DFT results

RbCuBr3 in Pbcn, (010) surface, 6.1 Å film; r²SCAN (remark: not the ground state); net magnetic moment μ 0.20 μB per atom
ordered Cu2MnSi0.5Ge0.5S4 in Pm, #6; GGA-PBE; net magnetic moment μ 0.62 μB per atom
TiCrCl6 in C2, #5; LDA; net magnetic moment μ 0.50 μB per atom
LaCoSi (100) surface in P4/nmm, #129, 6.1 Å thick film; GGA-PBE; net magnetic moment μ 0.00 μB per atom
austenite (Fe), (001) surface plane, 3.5 Å thick film; PW91 (remark: not the ground state); net magnetic moment μ 2.81 μB per atom
TiNbN2 in P-6m2; GGA-PBE; net magnetic moment μ 0.18 μB per atom
YCu, (110) thin film, ~7 Å thick, outermost Y replaced by Gd; GGA-PBE; net magnetic moment μ 2.44 μB per atom
NiFePdCo in P31m, #157; r²SCAN; net magnetic moment μ 1.50 μB per atom; vs measured: Fe0.25Co0.25Ni0.25Pd0.25 (alloy, Fm-3m): saturation moment per atom = 1.478 μB (magnetization isotherm at 50 K)
LiCu2F5 in Cmcm, (001) surface, 9.7 Å film; HSE; net magnetic moment μ 0.25 μB per atom
hexagonal CrSi2 (0001) surface, 4.2 Å thick film; GGA-PBEsol; net magnetic moment μ 0.54 μB per atom
Mn2V2O7 (110) surface in C2/m, #12, 5.0 Å thick film; GGA-PBEsol; net magnetic moment μ 0.91 μB per atom
NiCu (110) surface in C2/m, #12, 9.5 Å thick film; r²SCAN; net magnetic moment μ 0.26 μB per atom